r²SCAN+rVV10 predicts that As<sub>2</sub>S<sub>5</sub>Si (P2<sub>1</sub>/c) has a net magnetic moment of 0.00 μB/atom. r2SCAN meta-GGA predicts that C<sub>4</sub>MnNb<sub>4</sub> (I4/m) has a net magnetic moment of 0.00 μB/atom. r²SCAN+U predicts that BaMnTaO5 (Pnma) has a net magnetic moment of 0.00 μB/atom. r²SCAN+U predicts that epsilon-Fe<sub>2</sub>O<sub>3</sub> has a net magnetic moment of 0.00 μB/atom. Experiment gives Fe2O3 (Pna21) a saturation moment per atom of 0.09378 μB (nanostructure, 5 K, SQUID magnetometry). r²SCAN+rVV10 predicts that GeS<sub>3</sub>Se (R-3m) has a net magnetic moment of 0.00 μB/atom. r2SCAN meta-GGA gives Nb<sub>4</sub>S<sub>8</sub>Ti (R3m) a net magnetic moment of 0.00 μB/atom. r²SCAN+U gives La<sub>3</sub>O<sub>6</sub>Ti (P1) a net magnetic moment of 0.00 μB/atom. r2SCAN meta-GGA predicts that BiO<sub>4</sub>P (Cmcm) has a net magnetic moment of 0.00 μB/atom. r²SCAN+U predicts that CrMoO3 (P2/c) has a net magnetic moment of 0.00 μB/atom. r2SCAN meta-GGA gives BaPrInTiO6 (Pc) (remark: 4f moments left out) a net magnetic moment of 0.00 μB/atom. r2SCAN meta-GGA predicts that Ca2ScNbO6 (P21/c) has a net magnetic moment of 0.00 μB/atom. r2SCAN meta-GGA predicts that GaSiTh (P6/mmm) has a net magnetic moment of 0.00 μB/atom. r2SCAN meta-GGA gives Be<sub>3</sub>FePd<sub>2</sub> (P4/mmm) a net magnetic moment of 0.18 μB/atom. r2SCAN meta-GGA gives CuSiV (P-62m) a net magnetic moment of 0.61 μB/atom. r²SCAN+rVV10 predicts that I<sub>2</sub>OW (Pm) has a net magnetic moment of 0.00 μB/atom. r²SCAN+rVV10 gives TaSe (P-3m1) (remark: the magnetic order is undecided) a net magnetic moment of 0.04 μB/atom. r2SCAN meta-GGA gives MnMoO<sub>4</sub> (I4<sub>1</sub>md) a net magnetic moment of 0.83 μB/atom. r2SCAN meta-GGA gives Al<sub>5</sub>FeRhRu<sub>2</sub> (Cmcm) a net magnetic moment of 0.00 μB/atom. r2SCAN meta-GGA predicts that Ca2Fe6O11 (R-3m) has a net magnetic moment of 0.00 μB/atom. r²SCAN+U gives B<sub>2</sub>FeO<sub>6</sub>Ru (R-3) a net magnetic moment of 0.40 μB/atom. r²SCAN+rVV10 predicts that Sn2(S2)(P2S6)2 (I4/mmm) (remark: the magnetic order is undecided) has a net magnetic moment of 0.05 μB/atom. r²SCAN+rVV10 predicts that GaSb<sub>4</sub>Tl<sub>3</sub> (I-43m) has a net magnetic moment of 0.00 μB/atom. r²SCAN+U predicts that CuLa<sub>2</sub>MnO<sub>5</sub> (P-6m2) (remark: the magnetic order is undecided) has a net magnetic moment of 0.44 μB/atom. r2SCAN meta-GGA gives Ag<sub>2</sub>ScSn (P4/nmm) a net magnetic moment of 0.00 μB/atom. r2SCAN meta-GGA predicts that TaMn2B4 (Immm) has a net magnetic moment of 0.66 μB/atom. r²SCAN+rVV10 predicts that Ge3As6S (C2/m) has a net magnetic moment of 0.00 μB/atom. r2SCAN meta-GGA predicts that Ba2Sr2BeO5 (Cmcm) has a net magnetic moment of 0.00 μB/atom. r²SCAN+rVV10 predicts that Mn2Zn3Sb4 (P-3m1) has a net magnetic moment of 0.82 μB/atom. r²SCAN+rVV10 predicts that AlO<sub>6</sub>SbSi (P321) has a net magnetic moment of 0.00 μB/atom. LAK gives Ba<sub>4</sub>P<sub>4</sub>Si (P4<sub>2</sub>/nmc) a net magnetic moment of 0.00 μB/atom. r²SCAN+rVV10 predicts that Bi<sub>4</sub>Nb (P4/mcc) has a net magnetic moment of 0.00 μB/atom. r2SCAN meta-GGA gives CGa<sub>2</sub> (R-3m) a net magnetic moment of 0.00 μB/atom.